Calculated properties

TiMoN₂, thin film exposing the (101̄0) face, about 7 Å thick, with As for the outermost N / DFT-PBEsol / vacuum work function 4.9 eV
NbC (110) in F4̄3m, 3.4 Å film / DFT-PBE / vacuum work function 4.2 eV; vs lab value: NbC (Fm-3m): work function = 4.1 eV
ordered MoS₀.₇₅Te₁.₂₅ in Pm, two-dimensional (2D) nanosheet, 1 layer / PBE+D3(BJ) (remark: doubtful) / vacuum work function 4.9 eV
Ca₂PdCd, thin film exposing the (010) face, about 8 Å thick (on the ordered crystal's own axes), with Ba for the outermost Ca / DFT-PBE / vacuum work function 2.4 eV